{"formula": "Mo2Pt3Au3", "sg": "P4mm, no. 99", "xc": "r2SCAN", "DOS within ~0.4 eV of EF [states/eV per atom]": 1.473}
{"formula": "GaAl3N2P2", "sg": "Pm, no. 6", "case": "germanium substituting for phosphorus (next to 2 Al and 2 Ga), 1/8 substitution", "xc": "PBE+D3", "remark": "doubtful", "net spin magnetic moment per cell [μB]": 0.330, "highest spin magnetic moment among all atomic sites [μB]": 0.034}
{"formula": "GeSi2N4", "sg": "Pm", "case": "neutral N vacancy (site 8 of 8), 28-atom cell, from the pure elements", "xc": "PBEsol", "formation enthalpy [eV]": 4.5}
{"formula": "Ti4N4Cl3Br", "sg": "Fmm2, no. 42", "xc": "PBE+D3(BJ)", "lowest Γ-point phonon frequency excluding acoustic modes (imaginary reported as negative) [1/cm]": 69.57}
{"formula": "tetrataenite (NiFe)", "xc": "PBE", "net magnetization [μB/atom]": 1.6, "experimental value": "NiFe (alloy, Fm-3m): saturation moment per atom 1.64 μB (magnetic induction)"}
{"formula": "zinc-blende CdSe", "sg": "F-43m", "case": "Cl substituting for Se, 1 in 16", "xc": "PBEsol", "substitution energy E_sub [eV]": 0.3}
{"formula": "Rh2As", "sg": "Fm-3m", "xc": "optB88-vdW", "DOS within ~0.4 eV of EF [states/eV per atom]": 0.395}
{"formula": "hcp Sr", "case": "(10-10) slab, film 7.2 angstroms in thickness", "xc": "SevenNet-l3i5 (machine-learned potential)", "surface formation energy [J m⁻²]": 0.1}
{"formula": "Sn3PtSe8", "sg": "C2/m", "case": "sheet, 2 layers", "xc": "rev-vdW-DF2", "mean nearest-neighbor separation [angstrom]": 2.621, "geometric thickness (center to center of the outermost atoms) [angstrom]": 9.157, "average layer-to-layer distance [angstrom]": 5.901}
{"formula": "wulfenite (PbMoO4)", "sg": "I41/a, no. 88", "case": "(001) slab, film 9.2 angstroms in thickness", "xc": "RPBE", "theoretical bandgap energy [eV]": 2.7}
{"formula": "SnGeSSe", "sg": "R3m, no. 160", "case": "neutral tin vacancy, supercell size: 28 atoms", "xc": "r2SCAN", "average nearest-neighbor outward relaxation at the defect site [angstrom]": 0.141, "displacement d_max of the most displaced host atom [angstrom]": 0.277}
{"formula": "CoAl", "sg": "R-3m, no. 166", "xc": "rev-vdW-DF2", "DOS within ~0.2 eV of EF [states/eV per atom]": 0.909, "average vF [10⁵ m/s]": 3.499, "near-EF spin polarization [%]": -19.79, "highest spin magnetic moment among all atomic sites [μB]": 0.589}
{"formula": "Nb4V2C3", "sg": "C2/m", "case": "(110) surface, 6.0 Å film", "xc": "PBE", "work function Φ [eV]": 3.2}
{"formula": "SnSi2Ge3", "sg": "I-4m2, no. 119", "case": "(100) slab, 6.1 Å layer with hydrogen surface passivation", "xc": "PBE", "theoretical bandgap energy [eV]": 1.1}
{"formula": "matlockite-type SrFBr", "sg": "P4/nmm", "case": "(100) surface, 8.3 Å film", "xc": "PBE0@PBE", "theoretical bandgap energy [eV]": 6.1}
{"formula": "ordered Mo0.5W0.5S2", "sg": "Cm, no. 8", "case": "two-dimensional (2D) nanosheet, layer number N = 1", "xc": "PBE+D3(BJ)", "IP [eV]": 5.8}